Simulation summary

half-Heusler LiInSn (F-43m)
functional: PET-OMAD-S (machine-learned potential)
bulk modulus: 38 GPa

SrCa2NSb (P4/mmm)
functional: PET-OMAD-S (machine-learned potential)
bulk modulus: 55 GPa

Zr3ScN4 (Pm-3m)
functional: PBEsol
bulk modulus: 258 GPa

ordered Cd0.5Hg0.5S (P3m1)
functional: PET-OMAD-S (machine-learned potential)
bulk modulus: 59 GPa

TiO2 (Pnma)
functional: PBEsol
bulk modulus: 65 GPa
experiment: TiO2 (rutile, P42/mnm): bulk modulus 215 GPa

B1 cesium fluoride
functional: PET-OMAD-S (machine-learned potential)
bulk modulus: 26 GPa
experiment: bulk modulus 25 GPa (295 K, average of room-temperature measurements in Landolt-Börnstein)

Al2NP (R-3m)
functional: PBEsol
bulk modulus: 151 GPa

HfOS (P213)
functional: PBEsol
bulk modulus: 154 GPa

BaZn2P2 (I4/mmm)
functional: PBEsol
bulk modulus: 62 GPa

ordered Ga0.5Al0.5N (P3m1)
functional: PBEsol
bulk modulus: 196 GPa

ordered AlP0.5Sb0.5 (P-4m2)
functional: PBEsol
bulk modulus: 67 GPa

LiAu5 (F-43m)
functional: PBEsol
bulk modulus: 121 GPa

Ir3Sn2S2 (R-3m)
functional: PBEsol
bulk modulus: 135 GPa

c-boron arsenide
functional: PBEsol
bulk modulus: 141 GPa
experiment: bulk modulus 148 GPa (zinc blende)

magnesium germanium nitride (R3m)
functional: PBEsol
bulk modulus: 138 GPa

ordered Mg0.5Zn0.5S0.5Se0.5 (R3m)
functional: PBEsol
bulk modulus: 60 GPa

YSeH (P-6m2)
functional: PBEsol
bulk modulus: 91 GPa

B1 calcium oxide
functional: PBE
bulk modulus: 106 GPa
experiment: bulk modulus 111 GPa (halite, static compression)

AuCu3-type lanthanum tristannide
functional: PBEsol
bulk modulus: 64 GPa
experiment: bulk modulus 51.5 GPa (295 K, from elastic constants of the neutron phonon dispersion)

ordered Mg0.5Hg0.5Se (R3m)
functional: PET-OMAD-S (machine-learned potential)
bulk modulus: 47 GPa

ordered Mg0.75Zn0.25O (Pm-3m), biaxially strained by -2% in the (001) plane
functional: PBEsol
bulk modulus: 182 GPa

CsCl-type ScRu
functional: PET-MAD-S 1.6 (machine-learned potential)
bulk modulus: 129 GPa

TiTaC2 (R-3m)
functional: PBEsol
bulk modulus: 302 GPa

LiTlGe (F-43m)
functional: PBEsol
bulk modulus: 41 GPa